Computed values

r2SCAN gives a (0001)-oriented C2NaO2TaTi2 surface in R-3m a vacuum work function of 2.6 eV. r2SCAN gives O12TaWY5 in C2 a cell volume per atom of 13 A^3/atom. r²SCAN+rVV10 predicts that the (011) surface of Cu2HgAl2Te5 in C222 has a surface energy of 0.5 J m-2. r²SCANh predicts that Al3NiO16V4 in P-1 has a crystallographic density D_x of 3.86 g/cm^3 and a formation energy ΔE_cp relative to the most competing phases of 48 meV atom⁻¹. PBEsol predicts that Tc3H in P63/mmc has a crystallographic density D_x of 11.16 g/cm^3, a formation energy ΔE_cp relative to the most competing phases of 18 meV atom⁻¹ and a Fermi-level density of states of 0.66 per eV per atom. r2SCAN gives ordered Hf0.5Ti0.5C in P4/mmm a calculated band gap of 0.0 eV. r²SCAN+rVV10 gives CuInMgTe3 in Cm a bulk modulus B of 46 GPa. r2SCAN predicts that N6RbSc3Zr2 in P-3m1 has a surface area fraction of the dominant form on the equilibrium crystal shape of 51 %, an elongation of the Wulff shape of 1, an ECS sphericity of 0.75 and a 5 nm particle formation energy of -1.701 eV atom⁻¹. r2SCAN gives BiF2I in P3m1 a crystallographic density D_x of 6.52 g/cm^3, a formation energy ΔE_cp relative to the most competing phases of 131 meV atom⁻¹ and a cohesive energy (E_coh) of 3.11 eV atom⁻¹. r2SCAN predicts that Al3Ga11Ge6N26Zn6 in P3 has a bulk modulus B of 189 GPa. r2SCAN gives GaHf2Lu3Mg2O12 in I4_1/acd a crystallographic density D_x of 8.14 g/cm^3, a formation energy ΔE_cp relative to the most competing phases of 63 meV atom⁻¹ and a cohesive energy (E_coh) of 6.71 eV atom⁻¹. r²SCAN+rVV10, with faces that a learned potential relaxed and DFT didn't predicts that GaLaSi in I4_1md has a formation energy of a 5 nm nanoparticle from MLIP-relaxed slabs (no DFT relaxation) of -0.621 eV atom⁻¹. r2SCAN predicts that HfZrO4 in P212121 has a ΔE_f of -3.8 eV atom⁻¹. r2SCAN gives Au4C6Ta3Ti6 in R-3m a shear modulus μ of 82 GPa and a Young's modulus of elasticity of 216 GPa. r2SCAN gives a (001)-oriented BeNa2Se4Si surface in C2 a surface energy of 0.3 J m-2. r2SCAN predicts that O6Ta2Zn in P-31m has a cell volume per atom of 12 A^3/atom. Experiment gives O6Ta2Zn (Pbcn) a volume of 11.32 Å³/atom (diffraction). r2SCAN predicts that As4Co4Fe in I4/m has a bulk modulus B of 120 GPa. HSE06 gives Na3Y3HgO7 in R3 a cell volume per atom of 13 A^3/atom. r2SCAN gives FeGa3N3O9Zn8 in P1 a bulk modulus B of 156 GPa. r²SCAN+U gives Ba2Sr2Ni8V7MoO32 in C2 a shear modulus μ of 47 GPa and a Young's modulus of elasticity of 123 GPa. r²SCAN+U predicts that O4RhV in P2_1 has an O₂ evolution overvoltage of 0.31 V, a ΔG_O* − ΔG_OH* of 1.54 eV, a ΔG(*OH) of 0.60 eV and an absolute difference between 1.6 eV and the free energy change of the OH-to-O step of 0.06 eV. HSE06 predicts that Bi2O3 in I213 (no spin) has a ΔE_f of -1.0 eV atom⁻¹. Experiment gives Bi2O3 (P21/c) a formation enthalpy of -573.9 kJ/mol, or -1.19 eV/atom. r²SCAN+rVV10 predicts that antifluorite ORb2 has a magnetization M of 0.0 Bohr magnetons per atom. the study of doping limits (r²SCAN, against HSE06's band edges) gives monoclinic Ga2S3 an n-type Fermi-level pinning position below the conduction band edge of 0.22 eV and a lowest Fermi level attainable by p-type doping, referenced to the VBM of 0.25 eV.